Calculated properties

compound	space group	case	functional	remark	result	experimental value
Ca2AsH	P4/nmm, #129	-	GW (G₀W₀@r2SCAN)	-	theoretical electronic band gap 1.89 eV	-
MgRh3B	Amm2, #38	neutral Mg antisite on the Rh site (Mg_{Rh}) (14-fold site), simulation box of 30 atoms	r2SCAN	-	DOS near EF (about ±0.4 eV) 0.580 states/eV per atom	-
(010) In5P2Sb3 surface	Immm, #71	5.8 Å thick film	r2SCAN+SOC	-	DOS near EF (about ±0.2 eV) 0.545 states/eV per atom	-
(11-20) IGZO surface	R3m, #160	5.0 Å thick film	SevenNet-l3i5 (machine-learned potential)	doubtful: the cells may differ in a second way, such as a distortion that only some of them made, so their differences needn't come from the stated change	surface energy γ 1.06 J/m²	-
rutile HfO2	P42/mnm	-	PBE0	-	average volume per atom 12.6 Å³ per atom	HfO2 (P21/c): volume = 11.53 Å³/atom (diffraction)
(110) Cs2Te3 surface	Cmc2_1, #36	6.9 Å thick film	PBEsol	-	E_vac − E_CBM 3.01 eV	-
stannite Cu2CdGeTe4	-	Au substituting for Cu (Au_{Cu}), 1 of 8 replaced	AM05	doubtful: it includes the strain energy of another functional's geometry	ΔE_sub 0.22 eV	-
CaPtAuAl2	P4/nmm, #129	neutral Ca antisite on the Au site (Ca_{Au}), simulation box of 30 atoms	optB88-vdW	-	DOS near EF (about ±0.4 eV) 0.503 states/eV per atom	-